Sc4InN5 (Immm) by PBE -> volume 12 Å³ per atom
rock-salt LiF by PBE+D3 (remark: without LO-TO splitting) -> top optical phonon 308 cm⁻¹ [experimental value: highest zone-centre phonon = 305.2 cm⁻¹]
GeSc2Se2Te2 (R3m) by rVV10 (remark: without LO-TO splitting) -> top optical phonon 249 cm⁻¹
RbAgO (I4/mmm, No. 139), biaxially strained by -0.5% in the (001) plane by r2SCAN -> mean electron mass 0.57 electron masses
Sn2N (I4_1/amd, No. 141) by PBEsol -> lattice constant a 5.043 Å, lattice constant c 8.501 Å, density 7.723 g/cm³, mean distance to the nearest neighbour 2.280 Å
NiCuAl3 (P3m1) by PBE -> density of states within about 0.2 eV of the Fermi level 0.199 states/eV per atom
Fe3TlTe3 (P6_3/m, No. 176), +2% uniaxial deformation along [0001] by LDA -> density of states within about 0.4 eV of the Fermi level 0.684 states/eV per atom, spin polarisation near the Fermi level 30.74 %, largest spin moment on one atom 2.046 μB
HfTi2Si3 (Cmmm, No. 65), under 8 GPa by r2SCAN -> calculated band gap 0.0 eV